When GaO [Immm] is calculated with DFT-r2SCAN, the volume per atom is 13.5 Å³ per atom.
We ran DFT-r2SCAN on monoclinic intermetallic Nb₄W₃Mo₄ [C2/m] and found that its volume per atom is 16.4 Å³ per atom.
We ran DFT-r2SCAN on monoclinic ZnCu₂GeSe₄ [C2] and found that its volume per atom is 21.8 Å³ per atom. When ZnCu2GeSe4 (I-42m) is measured, the volume is 21.73 Å³/atom (diffraction).
When cubic Ag₃SbO₄ [P-43n] is calculated with LAK, the volume per atom is 16.4 Å³ per atom.